{"compound": "BaAg2As2", "space_group": "I4/mmm", "system": "+0.8% uniaxial strain along [001]", "method": "optB88-vdW", "average DOS within approximately ±0.2 eV of the Fermi level [states/eV per atom]": 0.404, "strain energy [meV atom⁻¹]": 0.219, "uniaxial stress σ (positive in tension) [GPa]": 0.332}
{"compound": "H₈N₂ClF", "space_group": "F4̄3m, No. 216", "method": "HSE06 hybrid DFT", "lattice parameter a [Å]": 7.270, "mass per unit volume [g/cm³]": 1.565, "mean NN distance [Å]": 1.212, "d_min(F–first shell) [Å]": 2.114, "d_max from F to its first coordination shell [Å]": 2.114}
{"compound": "NiCoHfSi₂", "space_group": "Cccm, No. 66", "system": "(001) biaxial strain, ε = -1.2%", "method": "r2SCAN meta-GGA", "average volume per atom [Å³ per atom]": 13}
{"compound": "Al₃Ni₂U", "space_group": "P6/mmm, No. 191", "method": "rMS-RPBEl", "remark": "not the ground state", "formation enthalpy [eV per atom]": -0.4}
{"compound": "Al₃GaBP₅", "space_group": "R3m, No. 160", "method": "DFT (PBEsol)", "mh* (harmonic average over directions) [m₀]": 0.299}
{"compound": "MnK₂Se₂", "space_group": "Ibam, No. 72", "method": "r2SCAN meta-GGA", "remark": "not the ground state", "average volume per atom [Å³ per atom]": 31, "experiment": "volume 30.44 Å³/atom (diffraction)"}
{"compound": "Al₅Cu₃Ru", "space_group": "I4̄m2, No. 119", "method": "HSE06 hybrid DFT", "average DOS within approximately ±0.2 eV of the Fermi level [states/eV per atom]": 0.338}
{"compound": "TaP", "space_group": "I41md", "system": "-3% biaxial strain in the (100) plane", "method": "DFT-LDA", "reflectance at 589 nm [%]": 49.08, "refractive index n (λ = 589 nm)": 4.086, "absorption index k at 589 nm": 2.497, "refractive index n (λ = 193 nm)": 2.580, "absorption index k at 193 nm": 2.627}
{"compound": "AlSBr", "space_group": "P3m1", "method": "r²SCAN+D3(BJ)", "formation enthalpy [eV per atom]": -1.4}
{"compound": "VTlF₈", "space_group": "Amm2, No. 38", "system": "+1% strain applied along the [001] axis", "method": "rSCAN", "average electron effective mass [m₀]": 0.59}
{"compound": "YOI (yttrium oxyiodide)", "space_group": "R3̄m, No. 166", "system": "(0001) biaxial strain, ε = +1.2%", "method": "SevenNet-l3i5+D3(BJ) (machine-learned potential)", "strain energy [meV atom⁻¹]": 2.512, "average in-plane stress (σxx + σyy)/2 (tensile > 0) [GPa]": 1.415}
{"compound": "NiAg5In4", "space_group": "C2/m", "method": "HSEsol", "theoretical bandgap [eV]": 0.0}